First-principles data

Compound, Space group, System, observed, Functional, Remark, Result
CrVB, No. 46, -, -, r2SCAN, -, average volume per atom 9.8 A^3/atom
Mg3AuAl3Si2, P-62m, -, -, PBEsol, -, "near-Fermi-level density of states (DOS, window half-width ≈ 0.2 eV) 0.290 states/eV per atom; G_Hill 46.66 GPa; VRH Young's modulus 118.3 GPa; elastic stiffness constant C11 152.6 GPa; elastic stiffness constant C12 48.27 GPa; elastic stiffness constant C13 53.30 GPa"
SrCa4O5, C2/m, -, -, HSE06, -, computed E_gap 5.16 eV
ordered K1.5Na0.5Te, No. 115, -, -, PBEsol, without LO-TO splitting, maximum zone-center phonon frequency (no LO-TO splitting) 153 cm⁻¹
ordered Cd0.75Zn0.25Se0.75Te0.25, No. 6, -1.6% (010) biaxial strain, -, PBEsol, -, average volume per atom 27.6 A^3/atom
SiGeN2O, P21, -, -, MS1, -, enthalpy of mixing ΔH_mix from the Cmc21 end members Si2N2O and Ge2N2O 3.071 meV atom⁻¹
Cs2AuAs, Cmcm, -, -, LDA, -, CBM effective mass 0.43 mₑ
B20 PtAl, P213, -, -, r2SCAN, -, "near-Fermi-level density of states (DOS, window half-width ≈ 0.4 eV) 0.221 states/eV per atom"
D019 GaFe3, -, "+1.6% [0001] uniaxial strain, lateral dimensions fixed", unstrained GaFe3 (Fm-3m): ordered moment = 2.5 μB (for Fe), r2SCAN, -, "near-Fermi-level density of states (DOS, window half-width ≈ 0.2 eV) 0.582 states/eV per atom; spin polarization near E_F -33.81 %; maximum site-projected spin moment 2.647 Bohr magnetons; E(ε) − E(0) 3.074 meV atom⁻¹; uniaxial stress (+ tensile, − compressive) 4.665 GPa"
B2Al4N5As, No. 156, -, -, HSE06, -, lowest Γ-point phonon frequency excluding acoustic modes (imaginary reported as negative) 45.05 cm⁻¹
Cd3AsBr2Cl, No. 6, -, -, PBEsol, -, lowest Γ-point phonon frequency excluding acoustic modes (imaginary reported as negative) 25.32 cm⁻¹
ScGd3O, No. 221, external pressure of 6 GPa, -, HISS, not the ground state, "near-Fermi-level density of states (DOS, window half-width ≈ 0.2 eV) 0.417 states/eV per atom; spin polarization near E_F 21.05 %; maximum site-projected spin moment 7.243 Bohr magnetons"
Au3Ni, No. 123, -3% (001) biaxial strain, -, r2SCAN, -, lowest Γ-point phonon frequency excluding acoustic modes (imaginary reported as negative) 55.88 cm⁻¹
Sb6S3Se2Te4, No. 8, external pressure of 3 GPa, -, PET-OMat-S+D3(BJ) (machine-learned potential), -, lowest Γ-point phonon frequency excluding acoustic modes (imaginary reported as negative) 45.59 cm⁻¹
Sn2PtFeNb2, No. 122, +1.5% (100) biaxial strain, -, r²SCAN+rVV10, -, average volume per atom 19.1 A^3/atom
Al2NiTi, No. 123, -, -, HSE06, -, "near-Fermi-level density of states (DOS, window half-width ≈ 0.2 eV) 0.321 states/eV per atom; Fermi-surface average of v_F 5.652 10⁵ m/s"
ordered ScIn0.5Ga0.5O3, No. 164, -, -, MACE-MPA-0+D3(BJ) (machine-learned potential), -, bulk modulus B 155 GPa
Ir10ReMn, No. 12, -, -, r2SCAN, -, theoretical density 21.16 g/cm3; avg. NN distance r_NN 2.687 Å; lattice constant a 7.677 Å; b-axis lattice constant 7.692 Å; c 6.061 Å; β (conventional cell) 108.5 degrees
HfTiS4, C2/c, -, -, rVV10, doubtful, CBM effective mass 0.67 mₑ
Hg2Cd4STe5, No. 156, -, -, HSE06, -, CBM effective mass 0.06 mₑ
Ni5Sc, No. 216, -, Ni5Sc (P6/mmm): volume = 12.34 Å³/atom (diffraction), PBEsol, -, average volume per atom 11.9 A^3/atom
Au2Pd2Mo, No. 164, -, -, HSE06, -, lowest Γ-point phonon frequency excluding acoustic modes (imaginary reported as negative) 32.95 cm⁻¹
2H-VS2, No. 194, -, -, BEEF-vdW, -, net magnetic moment μ 0.32 μ_B/atom
In3AlAs4, P3m1, on the lattice of In3AlP4, -, r2SCAN, -, computed lowest direct bandgap 1.138 eV